| Formula | Symmetry | Method | Volume [Å³/atom] | experiment |
|---|---|---|---|---|
| IrO<sub>2</sub> (iridium dioxide) | P4<sub>2</sub>/mnm | DFT (r2SCAN) | 10.6 | volume 10.68 Å³/atom (diffraction) |